Na2SnI4 (Cmmm) / DFT-LDA / volume per atom 34.5 Å³/atom
Ni2Al3 (I4/mmm), -2.4% uniaxial strain along [100] / r²SCAN / volume per atom 12.4 Å³/atom
trigonal indium magnesium titanium chloride (InMgTiCl₆) (#149) / GGA-PBEsol / volume per atom 26.3 Å³/atom
orthorhombic CdCa₂PSb (#36), uniaxial strain ∥ [100]: -0.5% / r²SCAN / volume per atom 27.0 Å³/atom
trigonal Ga₃PAsSb (#156) / r²SCAN / volume per atom 23.9 Å³/atom
rhombohedral cesium bismuth chloride (CsBiCl₆) (#166) / PET-OMat-S (machine-learned potential) / volume per atom 37.3 Å³/atom
monoclinic copper zinc fluoride (CuZnF₅) (#12) / SevenNet-0 (machine-learned potential) / volume per atom 12.6 Å³/atom
tetragonal Zr-Ir-Pt compound ZrIr₂Pt (#123) / GGA-PBEsol / volume per atom 15.4 Å³/atom
A15 IrNb₃, (111) in-plane biaxial strain of -1.2% / GGA-PBEsol / volume per atom 16.4 Å³/atom [measured: unstrained IrNb3 (Pm-3n): volume = 16.89 Å³/atom (diffraction)]
tetragonal Ca₂OSe (#129) / SevenNet-l3i5 (machine-learned potential) / volume per atom 21.0 Å³/atom
monoclinic Au₂AgK₂FrP₂ (#12) / GGA-PBEsol / volume per atom 27.2 Å³/atom
orthorhombic HgCu₂SiO₄ (#31), uniaxial strain ∥ [010]: -1.5% / GGA-PBEsol / volume per atom 11.8 Å³/atom
tetragonal Ta-W-Mo compound TaW₂Mo₅ (#123) / EAM (force field) / volume per atom 16.0 Å³/atom
rhombohedral Pb₂STe (#166), ordered, space group R3̄m, 38% unlike pairs / GGA-PBEsol / volume per atom 29.3 Å³/atom
monoclinic iron titanium telluride (FeTi₂Te₄) (#12) / PET-OMat-S (machine-learned potential) / volume per atom 23.5 Å³/atom
blue gold (In₂Au) / PET-MAD-S 1.6 (machine-learned potential) / volume per atom 23.7 Å³/atom [measured: volume = 22.91 Å³/atom (diffraction)]